Simulation summary

With PET-MAD-S 1.6 (machine-learned potential), we obtain for RhSb2 in P2_1/c ([100] axis strained uniaxially by +1.2%) a strain energy Es of 1.487 meV/atom and a stress along the uniaxial loading direction (positive for tension) of 1.786 GPa. With vdW-DF-C09, we obtain for AsBi2Ca6N in Fm-3m a computed Eg^dir of 0.362 eV. Calculations on HfTiTl4Al6 in I-42m with HSE06 yield a formation energy per atom of 0.0 eV/atom. Calculations on O6V2Zn in C2 ([100] axis strained uniaxially by -1%) with PBEsol yield a volume per atom of 13 Å^3/atom. Experiment gives unstrained O6V2Zn (C2) a volume of 11.07 Å³/atom (diffraction). Calculations on TaCo4 in I4/m with SOGGA11 (remark: doubtful: it relaxed to a cell whose proportions differ from the given one's by over 8%) yield a formation energy per atom of -0.1 eV/atom. Calculations on CoGe2 in I4/mmm with r2SCAN yield a volume per atom of 14 Å^3/atom. Calculations on SrNa2S2 in P-3m1 with MS0 (remark: doubtful) yield a harmonic average of the effective mass of holes over crystal directions of 1.004 m_0. Calculations on BeCd7S6Se2 in P3m1 (+1% (11-20) biaxial strain) with r2SCAN yield a volume per atom of 25 Å^3/atom. With MGGAC, we obtain for C4H24Cl2N8NiO8Se4 in P-1 a largest local magnetic moment (spin contribution) of 1.658 μB. Calculations on Al5Cu4Rh in C2/m with r2SCAN yield a shortest bond length from Cu to its first coordination sphere of 2.400 angstrom and a longest Cu–neighbour distance in the first coordination sphere of 2.822 angstrom. Calculations on Bi2CdSn in P4/mmm with PET-OMat-S (machine-learned potential) yield a volume per atom of 29 Å^3/atom. Calculations on C28H26Sn2 in P-1 with rVV10 yield a formation energy per atom of 0.0 eV/atom. Calculations on Co3AgCu2Au2 in R3m with EV93 yield a net spin moment of 0.7 μB/atom. With MACE-MPA-0 (machine-learned potential), we obtain for CuO8Zn7 in P4/mmm (remark: without LO-TO splitting) an ω_max(Γ) of 445 1/cm. With LDA, we obtain for Pt3Au in Cmmm a near-Fermi-level density of states (DOS, window half-width ≈ 0.2 eV) of 1.145 states/eV per atom and a ⟨vF⟩ of 4.010 10⁵ m/s. Calculations on Na2NiO4Sn in P2/m (parallel (FM) spin order) with PBEsol yield a largest local magnetic moment (spin contribution) of 1.528 μB. With DD-r²SCANH, we obtain for Sr2MgO2I2 in C2/m (+2% biaxial strain in the (001) plane) a computed Eg^dir of 5.619 eV. With GAM, we obtain for BrCrSe in C2/m (two-up, one-down spin sequence) a net spin moment of 0.3 μB/atom. Calculations on Co4Ga3V in I4/mmm with PET-OMat-S (machine-learned potential) yield a lowest optical-branch frequency at the BZ center (negative for an imaginary mode) of 138.8 1/cm. With r2SCAN, we obtain for Ag3AuK4S8Zr2 in C2 (+1.6% strain along [001], no Poisson relaxation) an electron band mass of 0.40 m_0. With SevenNet-0 (machine-learned potential), we obtain for Pt2FeNi in Imm2 a lowest optical-branch frequency at the BZ center (negative for an imaginary mode) of -52.02 1/cm. Calculations on Ag2CdGeTe4 in I-42m with PET-OMAD-S (machine-learned potential) (remark: without LO-TO splitting) yield an ω_max(Γ) of 215 1/cm. Calculations on Ba2CuInO3S in P4/nmm (+4.5% shear, axes [110] and [001]) with SCAN+rVV10 (remark: doubtful: the cells may differ in a second way, such as a distortion that only some of them made, so their differences needn't come from the stated change) yield a strain energy Es of 4.963 meV/atom. With LDA, we obtain for Se4Sn3Te2Zn3 in P3m1 a volume per atom of 30 Å^3/atom.